Simulation summary

Calculations on a Ge atom occupying an Al lattice site in Al1 Cu1 S1 Se1 [I2₁2₁2₁, No. 24] (1 in 8) with HSE06 (remark: doubtful) yield a calculated width of the largest electronic gap close to EF of 0.978 eV.
Calculations on MnFe7 [I4/mmm] with PBEsol yield an electronic DOS in a window of about ±0.2 eV centered on the Fermi energy of 0.987 states/eV per atom, a spin polarization ratio near the Fermi energy of 44.45 %, a VRH shear modulus G of 112.2 GPa, a Young's modulus (Voigt–Reuss–Hill average) of 290.0 GPa, an elastic constant C11 of 406.3 GPa and an elastic constant C12 of 111.2 GPa.
With optB86b-vdW, we obtain for Ge2 Hf1 P1 Ti2 Zr3 [Amm2, No. 38] (remark: doubtful: it includes the strain energy of another functional's geometry) a Zr₃Ti₃Ge₂P–Zr₃Hf₃Ge₂P mixing energy (P6̄2m endmembers as reference) of 7.662 meV atom⁻¹.
With r2SCAN, we obtain for an In atom occupying an Ag lattice site (next to 12 Ag) in Ag2 Al1 [P4/nmm, No. 129] (1 in 16) an energy of substitution of -0.21 eV.
Calculations on the (010) surface of FeAsSe [P21/c] (8.7 Å film) with HISS yield a calculated band gap of 0.31 eV. Experimentally, bulk FeAsSe (P21/c) has a band gap of 0.6 eV (Arrhenius slope of resistivity).
With PBEsol, we obtain for La substituting for Sr in Sr2Pd4GeAs3 [C222] (1 in 6) an energy of substitution of -0.89 eV.
With r2SCAN, we obtain for AlInSb2 [Amm2] (remark: doubtful: the cells may differ in a second way, such as a distortion that only some of them made, so their differences needn't come from the stated change) an electronic DOS in a window of about ±0.4 eV centered on the Fermi energy of 0.353 states/eV per atom.
With RS-DDH, we obtain for Sr2PoS [P4/mmm] a calculated band gap of 2.93 eV.